crystal  symmetry  system  observed  theory  remark  result
anti-CdCl2-type Cs$_{2}$O  -  -2.4% isotropic strain within the (0001) plane  -  PBEsol  -  strain normal to the (0001) plane 2.472 %
Pb$_{5}$SnS$_{3}$Se$_{3}$  Cm  -  -  PBE  doubtful  mean electron effective mass 0.15 m_e
6H-ZnS  -  P63mc configuration 1 prior to optimization  band gap = 3.84 eV (6H)  r²SCAN  -  theoretical smallest direct gap 2.756 eV
MoSbF  P-6m2  -  -  r²SCAN  -  density of states within about 0.2 eV of the Fermi level 0.775 states/eV per atom; spin polarisation near the Fermi level 54.97 %; largest spin moment on one atom 1.778 μB
Au$_{2}$ScGaO$_{4}$  P-3m1  -  -  PBEsol  doubtful: it includes the strain energy of another functional's geometry  formation energy -1.71 eV/atom
ordered In$_{0.75}$Al$_{0.25}$Sb$_{0.75}$As$_{0.25}$  Pmmm  -  -  PBE  -  lattice constant a 4.048 Å; lattice constant b 5.882 Å; lattice constant c 8.883 Å; density 6.372 g/cm³; mean distance to the nearest neighbour 2.870 Å; shortest distance from Al to its first shell of neighbours 2.845 Å
MoReC$_{2}$Te$_{2}$  P2/m  -  -  PBE  -  bulk modulus 143 GPa
Sc3La  Fm-3m  -  -  PBE  without LO-TO splitting  highest zone-center phonon frequency 180 cm-1
Pb$_{2}$GeSe$_{3}$  P-3m1  biaxially strained by +1% in the (10-10) plane, cell otherwise fixed  -  PBE  doubtful: the gap is so narrow that the bands may be crossed or inverted  theoretical smallest direct gap 0.127 eV
ordered In$_{0.5}$Al$_{0.5}$N  P3m1  biaxially strained by +2% in the (10-10) plane, cell otherwise fixed  In0.5Al0.5N (alloy, wurtzite, P63mc): optical gap = 2.56 eV (film, sputtered on sapphire, degenerate n-type 10^20-10^21 cm-3, Burstein-Moss shifted)  HSE06@PBE  -  theoretical band gap 1.78 eV
Ga2SeS  -  sheet  -  PBEsol+SOC  doubtful  electron affinity 3.80 eV
ordered Sn$_{0.5}$Ge$_{0.25}$Si$_{0.25}$  P-4m2  uniaxial strain ε = +1% along [110]  -  PBE  -  volume 29.0 Å³/atom
WSbBi  Pmn2$_{1}$  -  -  PET-OMAD-S (machine-learned potential)  doubtful: it relaxed to a cell whose proportions differ from the given one's by over 8%  lowest optical phonon at the zone centre (negative if imaginary) 48.05 cm⁻¹
cubic perovskite CsPbF$_{3}$  -  -  density = 6 g/cm³, a = 4.81 Å (perovskite, high-temperature form)  PBE  -  density 5.594 g/cm³; mean distance to the nearest neighbour 2.655 Å; lattice constant a 4.903 Å; mean distance from the F site to its 2 nearest neighbours 2.452 Å
V$_{3}$InN$_{4}$  Pm-3m  -  -  LDA  not the ground state  density of states within about 0.2 eV of the Fermi level 0.945 states/eV per atom; largest spin moment on one atom 0.006 μB
SrPbTi$_{2}$O$_{6}$  P4/mmm  -  -  r²SCAN  -  lattice constant a 3.925 Å; lattice constant c 7.858 Å; density 6.673 g/cm³; mean distance to the nearest neighbour 2.121 Å; shortest distance from Sr to its first shell of neighbours 2.751 Å; longest distance from Sr to its first shell of neighbours 2.776 Å
TiV$_{2}$NbO$_{8}$  Cmmm  -  -  HSE06  -  largest spin moment on one atom 1.162 μB
Zr$_{2}$TaTiSi$_{4}$  Pm  uniaxial strain ε = +2% along [100]  -  PBEsol  -  volume 16.2 Å³/atom
In2GaP3  Imm2  -  -  LDA  -  mean electron effective mass 0.07 m_e
Ca$_{2}$TeO$_{5}$  C2/c  -  -  PBE  -  theoretical smallest direct gap 2.595 eV
ordered TiSi$_{0.5}$Ge$_{0.5}$  Pmmm  -  -  r²SCAN  -  density of states within about 0.2 eV of the Fermi level 0.533 states/eV per atom
beta-GeTe  -  -  volume = 26.81 Å³/atom (diffraction)  PBE  -  volume 27.2 Å³/atom
CoPt$_{3}$Si$_{4}$  Pm  strained +3% in shear between [010] and [001]  -  PBEsol  -  mean distance to the nearest neighbour 2.343 Å; shortest distance from Co to its first shell of neighbours 2.287 Å; longest distance from Co to its first shell of neighbours 2.902 Å
Ag$_{3}$Cu$_{3}$Sn$_{2}$  Pm  +2% strain along the [001] axis, no transverse cell relaxation  -  PBEsol  -  density of states within about 0.2 eV of the Fermi level 0.258 states/eV per atom; energy relative to the unstrained cell 2.182 meV/atom; uniaxial stress, positive in tension 2.363 GPa
Ba$_{2}$TiSnO$_{6}$  Pmm2  +1% isotropic strain within the (001) plane  -  PBE  -  theoretical smallest direct gap 2.092 eV
Ti$_{3}$Mo$_{3}$Co$_{7}$  R3m  +1.5% isotropic strain within the (11-20) plane  -  EAM (force field)  -  volume 14.0 Å³/atom
stannite Cu$_{2}$ZnGeSe$_{4}$  I-42m  pressure: 6 GPa  Cu2ZnGeSe4 (I-42m) at ambient pressure: volume = 21.73 Å³/atom (diffraction)  PET-MAD-S 1.6 (machine-learned potential)  -  volume 20.2 Å³/atom
T2-V$_{5}$B$_{2}$Si  -  +2.4% strain along the [100] axis, no transverse cell relaxation  -  r²SCAN  -  density of states within about 0.4 eV of the Fermi level 0.447 states/eV per atom; uniaxial stress, positive in tension 11.24 GPa
fluorite-type SiO2  Fm-3m  -  -  PBE  -  energy relative to the P213 structure 1267 meV/atom
cubic antiperovskite Ba$_{3}$NSb  -  -  -  PBEsol  -  volume 32.4 Å³/atom
Ni8GeSi7  Cm  -  -  PBEsol  -  lattice constant a 11.12 Å; lattice constant b 6.686 Å; lattice constant c 5.157 Å; density 6.398 g/cm³; mean distance to the nearest neighbour 2.272 Å; β of the conventional cell 90.05 °
FeRhAl$_{2}$  Fm-3m  -  -  PBE  doubtful  density of states within about 0.2 eV of the Fermi level 0.618 states/eV per atom